Calculated properties

We ran MACE-MPA-0 (machine-learned potential) on cubic Mg-Ni-Al compound MgNi2Al in Fm-3m, No. 225 and found that its G_VRH is 56.07 GPa, its polycrystalline Young's modulus (Hill) is 146.2 GPa, its ΔE relative to P4/mmm is 12.52 meV atom⁻¹, its Poisson's ratio (Voigt–Reuss–Hill average) is 0.304, its polycrystalline longitudinal elastic wave velocity v_l is 6.083 km s⁻¹ and its transverse acoustic velocity v_T in polycrystalline form is 3.228 km s⁻¹.
We ran GGA-PBEsol on tetragonal Ca-Gd-In compound Ca2GdIn9 in I4/mmm, No. 139 and found that its ρ_calc is 7.170 g/cc, its mean NN distance is 3.253 Å, its cell parameter a is 6.538 Å, its unit-cell parameter c is 27.54 Å and its mean distance between the gadolinium site and the 12 closest atoms is 3.258 Å.
We ran r²SCAN on tetragonal strontium gold antimonide Sr4Au3Sb in I4/mmm, No. 139 and found that its mean atomic volume is 29 Å³ per atom.
When tetragonal Cu2AgPTe4 in I-42m, No. 121 is calculated with MACE-MPA-0 (machine-learned potential) (remark: without LO-TO splitting), the highest phonon wavenumber at q = 0 (without LO–TO splitting) is 275 cm^-1.
When monoclinic Cu2SiSe3 in Cc, No. 9 ((010) plane strained biaxially by +2.25%, remaining dimensions unchanged) is calculated with B3LYP, the calculated minimum direct band gap is 1.533 eV.
We ran r²SCAN on orthorhombic Ti-Cr-Mn compound Ti5CrMn6 in Immm, No. 71 (-3% uniaxial strain parallel to [010]) and found that its longest Ti bond length in the first coordination shell is 2.956 Å and its average transverse strain is 0.739 %.
We ran r²SCAN-L on B2 GaCo (+1.2% uniaxial strain parallel to [001]) and found that its mean atomic volume is 12 Å³ per atom. In the lab, unstrained GaCo (Pm-3m) shows a volume of 11.98 Å³/atom (diffraction).
We ran HSE on trigonal ordered ZrSe1.6Te0.4 in P3m1, No. 156 ((0001) plane strained biaxially by -1%) and found that its electronic DOS in a window of about ±0.4 eV centered on the Fermi energy is 0.150 states/eV per atom.
When monoclinic ordered ZrPtTe1.5Se2.5 in Pm, No. 6 (-0.8% uniaxial strain parallel to [010]) is calculated with r²SCAN+rVV10, the cell parameter a is 6.683 Å, the unit-cell parameter b is 3.822 Å, the unit-cell parameter c is 12.02 Å, the ρ_calc is 7.307 g/cc, the mean NN distance is 2.656 Å and the min. Pt–1NN distance is 2.567 Å.
When tetragonal Co-Al compound Co5Al in P4/mmm, No. 123 (cell parameters taken from Pt5Al) is calculated with HSE, the electronic DOS in a window of about ±0.2 eV centered on the Fermi energy is 0.192 states/eV per atom, the spin polarisation near the Fermi level is 41.89 % and the maximum spin magnetic moment on a single atom is 2.344 Bohr magnetons.
When monoclinic Pt-Ni-Cu-Al compound PtNiCu3Al5 in Cm, No. 8 is calculated with PET-OMat-S (machine-learned potential), the bulk modulus K is 127 GPa.
When triclinic C6H6N2O2Te in P-1, No. 2 ((001) plane strained biaxially by +2%) is calculated with PBEsol+D3(BJ), the calculated bandgap energy is 2.2 eV.
We ran MACE-MPA-0 (machine-learned potential) on tetragonal Ta-Mo-Co-Al compound TaMoCo4Al2 in P4/mmm, No. 123 and found that its mean atomic volume is 13 Å³ per atom.
When monoclinic Ta-Rh compound Ta5Rh in C2/m, No. 12 is calculated with PBEsol+DMFT, the largest lasting magnetic moment of any d shell in the paramagnetic regime is 0.035 Bohr magnetons, the largest instantaneous d-shell moment m_inst is 1.273 Bohr magnetons and the mass enhancement factor is 1.012.
We ran MACE-MPA-0 (machine-learned potential) on trigonal Ta-Co-Ni-Ga compound Ta2Co8NiGa in P3m1, No. 156 and found that its bulk modulus K is 202 GPa.
We ran LDA on tetragonal Sc-Cu-Hg compound Sc3Cu2Hg in P4/mmm, No. 123 and found that its mean atomic volume is 17 Å³ per atom.
We ran WC on tetragonal ordered PbMgS0.5Se1.5 in P4mm, No. 99 and found that its calculated bandgap energy is 0.9 eV.
When monoclinic hafnium chromium silicide Hf2CrSi2 in C2/m, No. 12 (nonmagnetic calculation) is calculated with r²SCAN+rVV10 (remark: doubtful: it includes the strain energy of another functional's geometry), the E − E(FM start) is 205.8 meV per Cr atom.
We ran HSE on orthorhombic AlIn2AsSb2 in F222, No. 22 and found that its electronic DOS in a window of about ±0.2 eV centered on the Fermi energy is 0.339 states/eV per atom.
When trigonal scandium titanium lead nitride ScTiPbN in P-3m1, No. 164 (0% unlike-species pairs, P-3m1 ordering) is calculated with MACE-MPA-0 (machine-learned potential), the mean atomic volume is 17 Å³ per atom.
We ran GGA-PBEsol on cubic strontium scandium gold oxide Sr2ScAuO6 in Fm-3m, No. 225 (9 GPa) and found that its mean atomic volume is 12 Å³ per atom.
We ran rigid-ion Morse (force field) on orthorhombic calcium orthostannate in Pbam, No. 55 ((100) plane strained biaxially by +3%) and found that its mean atomic volume is 14 Å³ per atom. Experimentally, unstrained Ca2SnO4 (Pbam) has a volume of 13.02 Å³/atom (diffraction).
When TeCl4 in I41/amd is calculated with r²SCAN+D3(BJ), the ρ_calc is 3.054 g/cc, the mean NN distance is 2.453 Å, the cell parameter a is 14.90 Å, the unit-cell parameter c is 10.55 Å and the first-shell ⟨d⟩ at the Cl site is 2.626 Å. Experiment gives TeCl4 (C2/c) a density of 3 g/cm³ (298 K).
When tetragonal chromium copper zinc nitride CrCu2ZnN in P4/mmm, No. 123 ((001) plane strained biaxially by -4.5%, remaining dimensions unchanged) is calculated with GGA-PBEsol, the energy difference ΔE with respect to the unstrained lattice is 58.81 meV atom⁻¹ and the average of the two in-plane principal stresses (tension taken as positive) is -21.27 GPa.
When monoclinic PbCdAg2S3Te in Cm, No. 8 is calculated with GGA-PBEsol, the bulk modulus K is 52 GPa.
We ran MACE-MPA-0 (machine-learned potential) on tetragonal Ta-W-Co compound Ta5WCo4 in P4/mmm, No. 123 (cell parameters taken from Ta5WMo4) and found that its G_VRH is 29.25 GPa, its polycrystalline Young's modulus (Hill) is 80.92 GPa, its elastic stiffness c11 is 170.4 GPa, its elastic stiffness c12 is 94.19 GPa, its elastic stiffness c13 is 105.0 GPa and its elastic stiffness c33 is 115.2 GPa.
When tetragonal Ru-Ir-Co compound Ru2Ir9Co in P4/mmm, No. 123 ((001) plane strained biaxially by -1.2%) is calculated with MS1, the electronic DOS in a window of about ±0.4 eV centered on the Fermi energy is 0.861 states/eV per atom and the spin polarisation near the Fermi level is 2.89 %.
We ran HSE on trigonal FeMgRbCsH6 in P3m1, No. 156 and found that its enthalpy of formation is -0.3 eV atom⁻¹.
We ran LDA+SOC on tetragonal Cu-Au-Li compound CuAuLi8 in I41/a, No. 88 and found that its electronic DOS in a window of about ±0.4 eV centered on the Fermi energy is 0.354 states/eV per atom.
We ran r²SCAN on orthorhombic Hg7O3Cl2 in Pbcm, No. 57 and found that its mean atomic volume is 23 Å³ per atom. Experiment gives Hg7O3Cl2 (Pbcm) a volume of 22.02 Å³/atom (diffraction).
We ran r²SCAN on Fr2CuCl5 in P4/mmm and found that its enthalpy of formation is -1.4 eV atom⁻¹.
We ran LDA on cubic Cd-Hf-Pd compound CdHfPd2 in Fm-3m, No. 225 and found that its elastic stiffness c44 is 78.38 GPa, its Poisson's ratio (Voigt–Reuss–Hill average) is 0.394, its polycrystalline longitudinal elastic wave velocity v_l is 4.247 km s⁻¹, its transverse acoustic velocity v_T in polycrystalline form is 1.773 km s⁻¹ and its Debye temperature from elastic constants is 234.8 K.